Relaxed structures from a DFT study of ZnTe (F-43m) with Na on 6.25% of the Zn sites (1.1×10²¹ cm⁻³); periodic array of neutral dopants, at the undoped r2SCAN+rVV10 lattice

They can include metastable forms, forms that only their symmetry keeps from distorting, and reference structures, such as a clean host or a free molecule. Many lattices were held, and may come from another functional.

A doped cell (NaZn15Te16), relaxed in r2SCAN on the undoped crystal's lattice:
{"group": "I-43m", "cell": {"a": 12.163}, "sites": [["Na", "2a", 0, 0, 0], ["Te", "8c", 0.1349, 0.1349, 0.1349], ["Te", "24g", 0.123, 0.123, 0.6262], ["Zn", "6b", 0, 0, 0.5], ["Zn", "24g", 0.0021, 0.2524, 0.2524]]}
